Calculated properties

* Y2CoIr2Pd in C2/m: r2SCAN (remark: not the ground state) total magnetic moment per atom 0.36 Bohr magnetons per atom
* CH₆BF₄N₃ in R3m, under an applied pressure of 2 GPa: rVV10 cell volume per atom 8.2 Å³ per atom; vs experimental value: CH6BF4N3 (R3m) at ambient pressure: volume 9.73 Å³/atom (diffraction)
* SrSc₂InGe in I4mm: PET-OMAD-S (machine-learned potential) K_0 48 GPa
* SrO2 in C2/c, +0.75% shear strain between [010] and [001]: HSE06 (remark: doubtful: the differences between the cells may be largely numerical noise or rounding) effective mass of electrons 0.91 mₑ
* Sr₂Ag₂CoO₂Se₂ in I4/mmm: PBEsol cell volume per atom 17.5 Å³ per atom
* BaCoSe₂O₈ in R3̄, parallel spin configuration: LDA+U cell volume per atom 12.8 Å³ per atom
* Rb₃BiAs₆Se₁₂ in P3̄, in the unit cell of K₃BiAs₆Se₁₂: r2SCAN effective mass of electrons 0.37 mₑ
* y-Y₂Si₂O₇, under biaxial strain of -0.5% in the (010) plane: HSE06 computed energy band gap 7.10 eV
* PNO₂F₆ in C2/m: HSE06+D3 cell volume per atom 12.2 Å³ per atom
* Ni₃RhPt₂ in P3m1: MACE-MPA-0 (machine-learned potential) cell volume per atom 13.4 Å³ per atom
* RbMg₄Sb₃ in P4/mmm: AM05 (remark: doubtful) mean high-frequency relative permittivity 8.991, long-wavelength refractive index n_∞ averaged over polarisation directions 2.999
* Ca₂CoNi₃ in C2/m, +2.4% axial strain in the [010] direction: r2SCAN cell volume per atom 15.5 Å³ per atom
* Ni2AsI in R3m, at 0.5 GPa: vdW-DF-cx density of states within about 0.2 eV of the Fermi energy 1.097 states/eV per atom, mean carrier speed at the Fermi energy 2.592 10⁵ m/s
* LiHS in Pmc2₁: GW (G0W0@r²SCAN) computed energy band gap 6.13 eV
* Ru₃Co₄Ga in P4/mmm: WC density of states within about 0.2 eV of the Fermi energy 1.339 states/eV per atom
* monoclinic ZrO2 in P21/c, +4.5% shear strain between [100] and [010]: HSE06 (remark: doubtful) harmonic average of the effective mass of holes over crystal directions 2.482 mₑ
* ordered In₀.₂Ga₀.₆Al₀.₂Sb in Cm, uniaxial strain ∥ [11̄00]: +3%, transverse dimensions constant: PBEsol strain energy 6.789 meV atom⁻¹, longitudinal stress in uniaxial tension (+) or compression (−) 2.406 GPa
* NaSbO₃ in Cmcm: r2SCAN effective mass of electrons 0.44 mₑ
* C2H5O3Re in P21/c: rVV10 harmonic average of the effective mass of holes over crystal directions 5.286 mₑ
* CaAgAsS₄ in I4̄, I4̄-ordered, unlike-pair fraction 100%: r2SCAN (remark: doubtful: the cells may differ in a second way, such as a distortion that only some of them made, so their differences needn't come from the stated change) computed energy band gap 1.92 eV
* ordered LiSn₀.₅Ge₀.₅Se₂ in Cm: SCAN+rVV10 (remark: doubtful: it includes the strain energy of another functional's geometry) ΔE_f -0.75 eV/atom
* LiRhCo₂C in P4/mmm: SevenNet-0 (machine-learned potential) cell volume per atom 11.3 Å³ per atom
* Mn₃Pd₅ in P4/mmm, spin-restricted: LDA (remark: doubtful: it includes the strain energy of another functional's geometry) total energy relative to the ferromagnetically initialized calculation 91.25 meV per Mn atom
* ordered Zr₀.₅Ti₀.₅Se₂ in P2/m, -3% axial strain in the [010] direction: r²SCAN+D3(BJ) distance from selenium to the furthest atom in its first coordination sphere 2.674 Å, avg. transverse strain ε_T 0.605 %